InAlSeTe₂ [R3m] | rVV10 | D(E) averaged from about 0.2 eV below to about 0.2 eV above EF 0.339 states/eV per atom
Ge7Si [C2/m], +1% biaxial strain in the (001) plane | HSE06@PBE | calculated energy gap 0.6 eV
InGaSe₂ [I222], +2.4% (001) biaxial strain | r2SCAN | energy difference ΔE with respect to the unstrained lattice 5.614 meV atom⁻¹ | average in-plane stress (σxx + σyy)/2 (tensile > 0) 1.451 GPa
Mn5Ga3Al2 [C2/m], spins ferromagnetic | r2SCAN (remark: doubtful: it includes the strain energy of another functional's geometry) | enthalpy of formation -0.3 eV/atom
TaNbSb2 [Imm2] | PBEsol | cell volume per atom 21 Å3/atom
MgZnO₂ [P6̄m2] | PBE | lattice parameter a 3.511 angstrom | c-axis length 4.346 angstrom | calculated density 4.356 g/cm³ | mean NN distance 2.027 angstrom
Mn₂V₄Si₅ [Ibam] | PBE | lattice parameter a 7.323 angstrom | unit-cell edge length b 16.42 angstrom | c-axis length 4.808 angstrom
TaTi4C5 [R-3m], +0.75% biaxial strain in the (0001) plane | PBEsol | lattice parameter a 3.089 angstrom | c-axis length 37.21 angstrom | calculated density 7.007 g/cm³ | mean NN distance 2.165 angstrom | minimum distance from C to its nearest neighbors 2.150 angstrom | longest C–X distance (X = first-shell neighbor) 2.194 angstrom
Ta₃SbN₄O₄ [Cm] | PET-OMat-S (machine-learned potential) | GH 71.93 GPa | isotropic Young's modulus in the Voigt–Reuss–Hill (VRH) scheme 193.6 GPa | νH 0.346 | vL (polycrystal) 6.228 km s⁻¹ | transverse elastic wave velocity in the polycrystal 3.025 km s⁻¹ | elastic-constant Debye temperature TD 421.8 K
SrPd₂BiP [I4mm] | LDA (remark: doubtful: it includes the strain energy of another functional's geometry) | enthalpy of formation -0.7 eV/atom
RuCoPdSi₆ [I4mm] | LDA | D(E) averaged from about 0.2 eV below to about 0.2 eV above EF 0.408 states/eV per atom
8H-SiC [P63mc], -0.8% uniaxial strain along [1-100] | PBE | average transverse strain 0.117 %
In₅AlAs₆ [Immm], using the In₅AlSb₆ cell parameters | PBE | D(E) averaged from about 0.4 eV below to about 0.4 eV above EF 0.475 states/eV per atom
ZrTi₃NbN₅ [I4mm], -3% (001) biaxial strain | PBE | cell volume per atom 10 Å3/atom
LaYNb₂O₈ [C2], -1.5% strain along [010], no Poisson relaxation | PBE | calculated energy gap 3.8 eV
TlBiS₂ [R3̄m], external pressure of 1.5 GPa | BLYP | cell volume per atom 29 Å3/atom; vs measured: TlBiS2 (R-3m) at ambient pressure: volume 26.59 Å³/atom (295 K, diffraction)